First-principles data

According to r2SCAN, the (010) facet of silver cadmium indium sulfide (AgCdInS3) in Cm (4.1 Å thick) has an electron affinity of 3.9 eV. At the r2SCAN+rVV10 level, a neutral Br vacancy (next to 1 Ca and 2 Pb) in a sheet of calcium lead bromide (CaPb2Br6) (27-atom supercell) (remark: doubtful) shows an electron affinity of 4.3 eV. At the HSE06 level, the (100) facet of Ga2In3PSb4 in Imm2 (8.8 Å thick) shows an electron affinity of 3.8 eV. At the EV93 level, the (101) facet of gadolinium oxytelluride in I4/mmm (3.7 Å thick) shows an electron affinity of 1.7 eV. At the r2SCAN level, the (010) facet of copper germanium sulfide in Fdd2 (11.2 Å thick) shows an electron affinity of 4.4 eV. At the HSE06 level, the (101) facet of cesium copper fluoride (CsCuF3) in P4/mbm (8.4 Å thick) shows an electron affinity of 3.8 eV. At the HSE06 level, a 2D slab of molybdenum ditelluride in P-6m2 (1-layer-thick film) shows an electron affinity of 3.7 eV. When MoTe2 (P63/mmc) is measured, the electron affinity is 4.14 eV (film, 5.6 nm, UPS valence edge combined with the Tauc gap). According to r2SCAN, the (11-20) surface of LaAuZnAs2 in P3m1 (8.6 Å film) has an electron affinity of 3.2 eV. According to LAK, the (110) facet of niobium nitride in I41md (6.1 Å thick) has an electron affinity of 2.7 eV. According to optB88-vdW, the (11-20) facet of potassium iridium sulfide (KIrS2) in P-3m1 (11.0 Å thick) has an electron affinity of 3.1 eV. According to HSE06, the (100) surface of PbSbO2I in Cmcm (8.6 Å film) has an electron affinity of 4.2 eV. According to HSE06@PBE, the (110) facet of lithium metasilicate in Cmc21 (4.7 Å thick) has an electron affinity of 1.5 eV.